rhombohedral Bi2Te3: theory against experiment

Lattice constant a. Calculations give 4.351 Å with HSEsol, 4.349 Å with DFT (LDA), 4.387 Å with DFT-HSE06, 4.392 Å with r²SCAN+D3, 4.615 Å with vdW-DF2, 4.441 Å with DFT-PBE, 4.449 Å with optB88-vdW, 4.385 Å with PBE0, 4.316 Å with HSE06+D3, 4.383 Å with PBE+D3, 4.417 Å with DFT-r2SCAN, 4.368 Å with MS2, 4.377 Å with DFT-PBEsol and 4.413 Å with optB86b-vdW. In the lab it is 4.395 Å (diffraction), 4.385 Å (rhombohedral tetradymite, 300 K, hexagonal setting, neutron powder diffraction), 4.383 Å (tellurobismuthite, hexagonal axes) and 4.385 Å (tellurobismuthite).

C33. Calculations give 21.5 GPa with LAK, 13.9 GPa with DFT-r2SCAN, 37.2 GPa with rVV10, 32.1 GPa with rev-vdW-DF2, 20.5 GPa with OFR2, 9.2 GPa with DFT-PBE, 36.7 GPa with vdW-DF-cx, 32.2 GPa with r²SCAN+rVV10, 31.5 GPa with r²SCAN+D3, 40.4 GPa with DFT-PBEsol, 52.7 GPa with DFT (LDA), 13.2 GPa with PBE0, 9.8 GPa with MS2 and 17.6 GPa with r²SCANh. Measurements give 47.7 GPa (280 K, ultrasound), 47.68 GPa (single crystal, 300 K, sound velocity) and 52 GPa (Brillouin scattering near the c axis).

Pressure slope of the gap. Calculations give -136 meV/GPa with r²SCAN+rVV10. In the lab it is -20 meV/GPa.

Lattice thermal conductivity at 300 K. Calculations give 1.72 W/(m K) with Boltzmann equation in r²SCAN+rVV10, 1.446 W/(m K) with rVV10, 1.7 W/(m K) with r²SCAN+rVV10, 1.654 W/(m K) with r²SCAN+D3(BJ), 1.5 W/(m K) with Boltzmann equation in PET-MAD (on a structure that the potential relaxed and DFT didn't), by the Boltzmann equation in a learned potential, 1.656 W/(m K) with PET-MAD-S 1.6+D3(BJ) (machine-learned potential), 2.865 W/(m K) with PET-OMAD-S+D3(BJ) (machine-learned potential) and 1.71 W/(m K) with Boltzmann equation in r²SCAN+D4. Experiment gives 3 W/(m K) (thermal conductivity, tetradymite, 300 K), 1.5 W/(m K) (thermal conductivity), 2 W/(m K) (thermal conductivity, hexagonal layered) and 1.45 W/(m K) (thermal conductivity, 300 K, n-type).

Volume. Calculations give 33.52 Å³/atom with CHGNet 0.3.0+D3(BJ) (machine-learned potential), 36.36 Å³/atom with DFT-HSE06, 39.22 Å³/atom with LAK, 36.06 Å³/atom with r²SCAN0, 33.71 Å³/atom with PBE+D3, 36.39 Å³/atom with PBE0, 35.05 Å³/atom with r²SCAN+D3, 33.65 Å³/atom with DFT-PBEsol, 34.99 Å³/atom with PET-MAD-S 1.6+D3(BJ) (machine-learned potential), 34.45 Å³/atom with HSE06+D3, 36.91 Å³/atom with DFT-PBE, 32.9 Å³/atom with DFT (LDA), 36.55 Å³/atom with DFT-r2SCAN and 34.74 Å³/atom with optB86b-vdW. Experiment gives 33.87 Å³/atom (diffraction) and 33.95 Å³/atom (diffraction).